First-principles data

Q: What does HSE give for bismuth tetroxide (BiO2) (space group C2/c, No. 15)?
A: The calculated minimum direct energy gap is 2.40 eV.
Measurements on BiO2 (C2/c) find an optical gap of 2.0 eV (at an unstated temperature).